TaW2Mo (P2/m), -2% uniaxial strain along [010] by EAM (force field) → volume 16 Å³ per atom
orthorhombic CoBaOSe (#63), under biaxial strain of -1.2% in the (001) plane by PET-OMat-S (machine-learned potential) → volume 21 Å³ per atom
tetragonal Nb4HfN5 (#139), at a pressure of 6 GPa by DFT-PBE → volume 11 Å³ per atom
cubic Li3Sb (#225) by MACE-MPA-0 (machine-learned potential) → volume 18 Å³ per atom; vs measured: volume = 17.64 Å³/atom (diffraction)
Ni2GeSi (Pmc21) by DFT-PBE → volume 13 Å³ per atom
rutile MgF2, under biaxial strain of +3% in the (001) plane by PET-MAD-S 1.6 (machine-learned potential) → volume 11 Å³ per atom; vs measured: unstrained MgF2 (P42/mnm): volume = 10.87 Å³/atom (diffraction)
Hf2SnGeO8 (Immm), -0.5% biaxial strain in the (100) plane by DFT-r2SCAN → volume 12 Å³ per atom
Cd3CTe (Pmmm) by SevenNet-l3i5 (machine-learned potential) → volume 24 Å³ per atom